Simulation summary

crystal	space group	case	lab value	method	remark	result
SbSeCl	Pm	-	-	LDA	-	calculated E_gap 0.6 eV
Fe13Ge3	Pm-3m	-1.5% uniaxial strain along [111]	-	PBEsol+DMFT	-	largest long-lived d-shell local moment in the paramagnetic state 2.299 Bohr magnetons; highest instantaneous on-site magnetic moment of the d electrons 2.565 Bohr magnetons
cesium sodium osmium oxide (CsNaOsO4)	I-4	-	-	r²SCAN	-	average electron effective mass 4.43 m0
TiWIrCu	Pm	-	-	GGA-PBEsol	-	calculated E_gap 0.0 eV
C30H15IN9	P1	3 GPa	C30H15IN9 (P1) at ambient pressure: volume 12.48 Å³/atom (293 K, diffraction)	r²SCAN+D3(BJ)	doubtful: the cell isn't fully relaxed	volume per atom 10 A^3/atom
CuAu-ordered CuAlS2	-	-	-	WC	-	E_f -0.9 eV atom⁻¹
potassium silver ruthenium chloride (KAgRuCl6)	P312	-	-	HSE	-	net spin moment 0.2 Bohr magnetons per atom
Li3TaS3Te	R3m	-	-	MACE-MPA-0 (machine-learned potential)	without LO-TO splitting	highest optical phonon frequency at Γ 435 cm-1
Co3PtCu4	P2/m	-	-	OFR2	-	density of electronic states g(E) within roughly 0.2 eV on either side of the Fermi level 0.841 states/eV per atom; spin polarisation in the vicinity of the Fermi level -59.76 %; maximum local spin moment 1.820 Bohr magnetons
Ti2TaCo	I4/mmm	-	-	PET-OMat-S (machine-learned potential)	-	volume per atom 15 A^3/atom
Ti2Ru2In intermetallic	P4/mbm	-	-	PET-OMat-S (machine-learned potential)	-	Hill shear modulus 33.09 GPa; isotropic Young's modulus in the Voigt–Reuss–Hill (VRH) scheme 92.33 GPa; elastic stiffness constant C11 189.4 GPa; elastic stiffness constant C12 154.3 GPa; elastic stiffness constant C13 91.21 GPa; elastic stiffness constant C33 269.6 GPa
Hf2Pt6B	Fm-3m	-	-	SevenNet-l3i5 (machine-learned potential)	-	lowest zone-centre optic mode frequency (negative when imaginary) 14.97 cm-1